First-principles data

We ran PBEsol on CdAuP₃ (cadmium gold phosphide) (space group C2/m, #12) ((010) biaxial strain, ε = -2%) and found that its density of states at the Fermi energy is 0.226 states/eV per atom, its E(ε) − E(0) is 5.673 meV per atom and its mean in-plane normal stress in the tension-positive convention is -2.269 GPa.
We ran r2SCAN on Nb₃CrN₄ (niobium chromium nitride) (space group Imm2, #44) (P = 12 GPa) and found that its density of states at the Fermi energy is 0.328 states/eV per atom.
When hcp Al (space group P6₃/mmc, #194) is calculated with PBE, the density of states at the Fermi energy is 0.423 states/eV per atom and the energy relative to the face-centred cubic (fcc) structure is 33.16 meV per atom.
When W₂NbC₃ (tungsten niobium carbide) (space group P3̄m1, #164) is calculated with PBEsol, the density of states at the Fermi energy is 0.418 states/eV per atom.
We ran PBE on the Ca-Cu compound CaCu₅ (space group F4̄3m, #216) (remark: doubtful: the k-mesh, or the interpolation on it, may be too coarse) and found that its density of states at the Fermi energy is 0.542 states/eV per atom.
We ran PBEsol on BaSrNb₂O₆ (barium strontium niobium oxide) (space group P4/mmm, #123) ((001) biaxial strain, ε = -1.5%) and found that its density of states at the Fermi energy is 0.257 states/eV per atom and its mean in-plane normal stress in the tension-positive convention is -6.196 GPa.
We ran r2SCAN on a 2D form of NbS₂ (niobium sulfide) (biaxially strained in plane by +2%) and found that its density of states at the Fermi energy is 1.094 states/eV per atom, its E(ε) − E(0) is 11.61 meV per atom and its mean in-plane 2D stress (positive = tensile) is 2.874 N/m.
We ran LDA on VNbO₄ (vanadium niobium oxide) (space group Cmmm, #65) and found that its density of states at the Fermi energy is 0.584 states/eV per atom, its spin polarization P close to the Fermi level is 82.31 % and its maximum local spin moment is 1.165 μ_B.
We ran LDA on SnReS₂Se₂ (space group P3m1, #156) (-3% axial strain in the [112̄0] direction) and found that its density of states at the Fermi energy is 0.479 states/eV per atom.
We ran PBEsol on MnAuSb (space group P4/nmm) (remark: not the ground state) and found that its density of states at the Fermi energy is 0.570 states/eV per atom, its spin polarization P close to the Fermi level is -7.56 % and its maximum local spin moment is 3.020 μ_B. Experiment gives MnAuSb (F-43m) an ordered moment of 4.2 μB (for Mn).
We ran r²SCAN+rVV10 on NbSn2S3Se3 (space group P3m1) (-4.5% biaxial strain in the (0001) plane, other dimensions held) and found that its density of states at the Fermi energy is 0.231 states/eV per atom.
When AuSbTe2 (space group R-3m) is calculated with PBE, the density of states at the Fermi energy is 0.373 states/eV per atom.
We ran LDA on Si2CGe (space group R3m) (+3% uniaxial strain along [0001]) and found that its density of states at the Fermi energy is 0.221 states/eV per atom, its E(ε) − E(0) is 9.094 meV per atom and its σ_uniaxial (tensile > 0) is 6.791 GPa.
We ran PBE on rock-salt TiN and found that its density of states at the Fermi energy is 0.425 states/eV per atom and its average Fermi velocity is 7.064 10⁵ m/s.
We ran r2SCAN on NaScBi₂As₂ (sodium scandium bismuth arsenide) (space group Pmm2, #25) (remark: doubtful) and found that its density of states at the Fermi energy is 0.360 states/eV per atom.
When VNiCu (space group Imm2) is calculated with PBEsol, the density of states at the Fermi energy is 0.689 states/eV per atom and the average Fermi velocity is 3.518 10⁵ m/s.
We ran WC on SrCaCd₄Sb₄ (strontium calcium cadmium antimonide) (space group P3̄m1, #164) ((0001) biaxial strain, ε = +1%) and found that its density of states at the Fermi energy is 0.025 states/eV per atom.
When FeCoZnSi (iron cobalt zinc silicide) (space group F4̄3m, #216) (P = 6 GPa) is calculated with SCAN, the density of states at the Fermi energy is 0.537 states/eV per atom, the average Fermi velocity is 3.750 10⁵ m/s, the spin polarization P close to the Fermi level is -55.54 % and the maximum local spin moment is 2.678 μ_B.
When the Ag-Bi compound AgBi₂ (space group Cmcm, #63) is calculated with PBE (remark: doubtful), the density of states at the Fermi energy is 0.427 states/eV per atom.
When the Sn-Ga compound Sn₅Ga₃ (space group C2/m, #12) (lattice parameters set to In₅Ga₃ values) is calculated with PBEsol, the density of states at the Fermi energy is 0.486 states/eV per atom.
When the Ca-Ho-Pd compound CaHoPd₂ (space group Fm3̄m, #225) ((001) biaxial strain, ε = +3%) is calculated with PBE (remark: not the ground state; doubtful), the density of states at the Fermi energy is 7.948 states/eV per atom.
When the Cu-Co-Sn compound Cu₅CoSn₂ (space group Pmm2, #25) (P = 5 GPa) is calculated with PBEsol, the density of states at the Fermi energy is 0.523 states/eV per atom.
We ran WC on the Hg-Sn compound Hg₃Sn (space group C2/m, #12) (remark: doubtful) and found that its density of states at the Fermi energy is 0.294 states/eV per atom.
We ran r2SCAN on WTiCN (space group P-3m1) (+0.75% biaxial strain in the (0001) plane) and found that its density of states at the Fermi energy is 0.652 states/eV per atom.